Computed values

We ran PBE on chalcopyrite MgSiN2 (space group I-42d) (+1% uniaxial strain along [001]) and found that its computed energy gap is 3.5 eV. In experiments on unstrained MgSiN2 (wurtzite-type superstructure, orthorhombic, Pna21), the band gap is 5.6 eV (powder, X-ray absorption and emission spectroscopy).

When trigonal TiSiC<sub>2</sub> (space group P3m1) (pressure: 6 GPa) is calculated with r²SCANh, the computed energy gap is 1.9 eV.

We ran revPBE+D3(BJ) on Ga3P2As (space group P3m1) and found that its computed energy gap is 1.4 eV.

When cubic PtPdSi (space group F-43m) (+3% biaxial strain in (001), no Poisson relaxation) is calculated with PBE, the computed energy gap is 0.0 eV.

When CuAu-I ordered InGaAs2 (space group P-4m2) (+1% uniaxial strain along [110]) is calculated with LDA, the computed energy gap is 0.0 eV. Experiment gives unstrained Ga0.5In0.5As (alloy, F-43m) a band gap of 0.81 eV.

We ran HSE06@PBE on monoclinic Ga<sub>3</sub>AlO<sub>6</sub> (space group Cm) and found that its computed energy gap is 4.5 eV. In experiments on Al0.5Ga1.5O3 (alloy, monoclinic beta, C2/m), the band gap is 5.15 eV (film, XPS energy loss onset).

When cubic Nb<sub>3</sub>VC<sub>4</sub> (space group Pm-3m) is calculated with PBEsol, the computed energy gap is 0.0 eV.

We ran HSE06+D4 on alpha-cristobalite silica and found that its computed energy gap is 7.4 eV. Experiment gives SiO2 (quartz, P3121) a band gap of 9.0 eV (approximate).

We ran HSE06@PBE on trigonal CdB<sub>2</sub>I<sub>8</sub> (space group P-3m1) (in the unit cell of MgB<sub>2</sub>I<sub>8</sub>) and found that its computed energy gap is 1.3 eV.

We ran HSE06 on hexagonal Ge<sub>3</sub>Si (space group P-6m2) and found that its computed energy gap is 0.7 eV.

When WMoTe4 (space group P-6m2) is calculated with GW (G0W0@PBEsol), the computed energy gap is 1.0 eV.

When cuprite cuprous oxide is calculated with PBE0, the computed energy gap is 2.7 eV. In the lab, it shows a band gap of 2.2 eV (0 K).